DFT results

| Crystal | Space group | System | Theory | Remark | Result | experiment |
|---|---|---|---|---|---|---|
| BO2N | Pmm2 | - | GGA-PBEsol | - | volume 9.2 Å³ per atom | - |
| cubic strontium titanate | No. 221 | pressurized to 6 GPa | GGA-PBEsol | - | calculated band gap 1.86 eV | SrTiO3 (cubic perovskite, Pm-3m) at ambient pressure: band gap 3.2 eV |
| tungsten trisulfide | No. 130 | - | GGA-PBEsol | - | volume 24.1 Å³ per atom | - |
| Sn9Si7 (tin silicide) | No. 6 | - | GGA-PBEsol | - | density 4.737 g/cm³; mean distance to the nearest neighbour 2.527 Å; lattice constant a 7.398 Å; lattice constant b 4.265 Å; lattice constant c 14.05 Å; β of the conventional cell 90.11 ° | - |
| HfTi2Mo3N6 (hafnium titanium molybdenum nitride) | No. 156 | - | SevenNet-l3i5 (machine-learned potential) | doubtful: it relaxed to a cell whose proportions differ from the given one's by over 8%; without LO-TO splitting | top optical phonon 578 cm⁻¹ | - |
| Ge3Si3N8 | No. 6 | -0.5% isotropic strain within the (100) plane | GGA-PBEsol | - | mean electron mass 0.38 electron masses | - |
| LuScAlN3 (lutetium scandium aluminum nitride) | No. 107 | - | PET-OMat-S (machine-learned potential) | without LO-TO splitting | top optical phonon 736 cm⁻¹ | - |
| MnCoP (manganese cobalt phosphide) | No. 62 | -1.5% isotropic strain within the (100) plane | GGA-PBEsol | - | longest distance from P to its first shell of neighbours 2.467 Å; strain normal to the (100) plane 1.492 % | - |
| SnSiC2 | No. 115 | -1.5% isotropic strain within the (110) plane | MACE-MPA-0 (machine-learned potential) | - | volume 13.1 Å³ per atom | - |
| HfZrO4 | P-4m2 | +3.6% uniaxial strain along [001], other dimensions held | PET-MAD-S 1.6 (machine-learned potential) | - | energy relative to the unstrained cell 12.49 meV/atom; uniaxial stress, positive in tension 9.181 GPa | - |
| Pt-Fe-Ni compound PtFeNi6 | No. 65 | - | SevenNet-0 (machine-learned potential) | - | energy of formation -0.01 eV per atom | - |
| Sr3ZrHfTiO9 | No. 38 | +1.5% (100) biaxial strain, out-of-plane dimension fixed | DFT-LDA | doubtful: the result may have an error that comes from the set-up or the analysis | mean electron mass 0.65 electron masses | - |
| Al2PAs | P-4m2 | +4.5% shear strain between [100] and [001] | GGA-PBE | - | lowest optical phonon at the zone centre (negative if imaginary) 120.5 cm⁻¹; mean electronic relative permittivity 8.846; long-wavelength refractive index (mean over directions) 2.974 | - |
| La-Al compound LaAl4 | No. 139 | - | GGA-PBE | - | density 3.846 g/cm³; mean distance to the nearest neighbour 2.759 Å; lattice constant a 4.347 Å; lattice constant c 11.28 Å; mean distance from the La site to its 16 nearest neighbours 3.446 Å | density 4.08 g/cm³ (tetragonal, X-ray density), a = 4.42, c = 10.21 Å (D1_3) |
| wurtzite AlSb | P63mc | - | GGA-PBEsol | without LO-TO splitting | top optical phonon 319 cm⁻¹ | AlSb (F-43m): highest zone-centre phonon 319 cm⁻¹ (infrared reststrahlen reflectivity) |
| KSn4P3O12 | No. 161 | +1.2% isotropic strain within the (0001) plane | revTPSS | - | hole mass (harmonic mean over directions) 2.359 m_e | - |
| CdMnS2 (cadmium manganese sulfide) | No. 8 | +2.4% [100] uniaxial strain | PET-OMat-S (machine-learned potential) | - | volume 24.3 Å³ per atom | - |
| GaAlN2 (gallium aluminum nitride) | No. 8 | - | GGA-PBE | doubtful: it includes the strain energy of another functional's geometry | energy of formation -1.04 eV per atom | - |
| Ta4Fe2C (tantalum iron carbide) | No. 227 | - | GGA-PBE | - | lattice constant a 11.68 Å | - |
| In2GaAlO6 | Cm | - | r²SCAN | doubtful | hole mass (harmonic mean over directions) 3.476 m_e | - |
| BeGeCTe | I212121 | +3% biaxial strain in the (010) plane | GGA-PBEsol | - | lattice constant a 5.055 Å; lattice constant b 4.794 Å; lattice constant c 11.21 Å; density 5.410 g/cm³; mean distance to the nearest neighbour 2.087 Å; shortest distance from Te to its first shell of neighbours 2.593 Å | - |
| Zn2SSe | No. 156 | +3% isotropic strain within the (0001) plane | GGA-PBEsol | - | static permittivity 10.1 | - |
| Pb4Se3Te | No. 99 | - | HSE | - | calculated band gap 0.68 eV | - |
| VCo3Si4 (vanadium cobalt silicide) | No. 146 | - | SevenNet-l3i5 (machine-learned potential) | - | lowest optical phonon at the zone centre (negative if imaginary) 158.0 cm⁻¹ | - |